Simulation summary

PBEsol predicts that La2TiAlSe6 (P4/mmm) has a volume of 23.4 Å³/atom. LDA predicts that Li2NiZrO4 (C2/m) has a magnetization M of 0.25 μB per atom. PBE+D3(BJ) predicts that Sn3Se4Te2 (P-3m1) (-2% biaxial strain in the (0001) plane) has a perpendicular strain ε_⊥ along the (0001) normal of 2.112 %. PBEsol gives Ru2IrNi2Al5 (P4mm) (+2.25% biaxial strain in the (001) plane) a perpendicular strain ε_⊥ along the (001) normal of -1.568 %. LDA predicts that AgCu3O2 (Cmce) (+2% biaxial strain in the (001) plane, other dimensions held) has a computed bandgap energy of 0.58 eV. rVV10 predicts that bismuth selenide bromide (BiSeBr) (Pnma) (on the lattice of BiSBr) has a lowest zone-centre optic mode frequency (negative when imaginary) of 25.97 cm⁻¹. LDA gives Ge2C3 (R3m) a density of states N(E) averaged over approximately E_F ± 0.2 eV of 0.155 states/eV per atom. PBE predicts that LiPS3 (C2/m) (+1% uniaxial strain along [010]) has a distance from P to its farthest first-shell neighbor of 2.157 Å and a mean transverse strain ε_trans of -0.283 %. PBE gives InGaTe2 (I222) (+2.25% uniaxial strain along [100]) a lattice constant a of 7.143 Å, a unit cell dimension b of 8.319 Å, a c-axis lattice parameter of 8.417 Å, a density ρ of 5.840 g/cm3, an average nearest-neighbor distance of 2.915 Å and a shortest bond length from Ga to its first coordination sphere of 2.695 Å. MACE-MPA-0 (machine-learned potential) predicts that Sn2ZrTiO4S2 (I4mm) (remark: without LO-TO splitting) has a highest Γ-point phonon frequency of 663 cm⁻¹. HSE06@PBE predicts that Ba2BiTaO6 (Amm2) (on the lattice of Pb2BiTaO6) has a computed minimum direct band gap of 1.925 eV. In the lab, Ba2BiTaO6 (R-3) shows a band gap of 3.2 eV (film, 40 nm, optical absorption). LDA gives In2Al2S3Se (Pm) (-0.75% biaxial strain in the (010) plane) a computed minimum direct band gap of 1.583 eV. PBE+D3(BJ) gives SrCaPI (Pmm2) (remark: doubtful) a mean high-frequency relative permittivity of 4.715 and a static refractive index n(0) averaged over directions of 2.171. SevenNet-0 (machine-learned potential) gives KMnH3 (Pm-3m) a ΔE_f of -0.05 eV atom⁻¹. MACE-MPA-0 (machine-learned potential) predicts that Pt2Al3 (P-3m1) (at 15 GPa) has a volume of 15.0 Å³/atom. GFN1-xTB (tight binding) gives GaB5N5P (P3m1) a volume of 10.3 Å³/atom. PBE predicts that WIrO4 (Pmmm) (+1% uniaxial strain along [100]) has a lattice constant a of 3.056 Å, a unit cell dimension b of 6.662 Å, a c-axis lattice parameter of 6.695 Å, a density ρ of 10.72 g/cm3, an average nearest-neighbor distance of 1.987 Å and a shortest bond length from W to its first coordination sphere of 1.949 Å. PBEsol predicts that Ru3Ni (Immm) (at 1.5 GPa) has a density of states N(E) averaged over approximately E_F ± 0.2 eV of 1.107 states/eV per atom and an average band velocity magnitude at E_F of 3.467 10⁵ m/s. PBEsol gives cesium tribromocuprate(II) (CsCuBr3) (C2221) (-1% biaxial strain in the (010) plane) a volume of 29.1 Å³/atom. When unstrained CsCuBr3 (C2221) is measured, the volume is 30.98 Å³/atom (diffraction). PBEsol predicts that ZrSi2NbN4 (Cmmm) has a volume of 10.6 Å³/atom. PBE predicts that ZrCu (Pm-3m) (-0.75% biaxial strain in the (001) plane) (remark: doubtful) has an average of the two in-plane principal stresses (tension taken as positive) of -0.310 GPa. PW91 gives InGa2As3 (Imm2) (+1.5% uniaxial strain along [001]) a computed bandgap energy of 0.00 eV. LDA predicts that BaGa2O4 (Cc) has a direction-averaged hole mass m_h (harmonic mean) of 1.427 m_e. PBE predicts that SrTiO3 (Imma) (remark: doubtful) has a direction-averaged hole mass m_h (harmonic mean) of 1.454 m_e. PBE+U predicts that Sr2RuMnO6 (I4/m) has a volume of 12.4 Å³/atom. PBEsol predicts that CdZnTe2 (R3m) has a lattice constant a of 4.432 Å, a c-axis lattice parameter of 21.87 Å, a density ρ of 5.797 g/cm3, an average nearest-neighbor distance of 2.677 Å, a shortest bond length from Zn to its first coordination sphere of 2.626 Å and a distance from Zn to its farthest first-shell neighbor of 2.680 Å. PBE predicts that a 2D form of hafnium(IV) sulfide (HfS2) has a lowest zone-centre optic mode frequency (negative when imaginary) of 146.3 cm⁻¹. PBEsol predicts that delafossite ScCuO2 (R-3m) (at 3 GPa) has an electron effective mass of 0.63 m_e. PET-MAD-S 1.6 (machine-learned potential) gives Ge7Si3 (R3m) a lowest zone-centre optic mode frequency (negative when imaginary) of 46.76 cm⁻¹. PBEsol gives GeSi2N4 (Pm) (-0.8% uniaxial strain along [001]) a direction-averaged hole mass m_h (harmonic mean) of 1.114 m_e, a strain energy per atom of 0.607 meV atom⁻¹ and a uniaxial stress (tension positive) of -2.073 GPa. PET-OMat-S (machine-learned potential) predicts that HgZnTe2 (P-4m2) (-4.5% uniaxial strain along [001]) has a volume of 32.7 Å³/atom. PBEsol gives fcc columbium a density of states N(E) averaged over approximately E_F ± 0.2 eV of 1.535 states/eV per atom.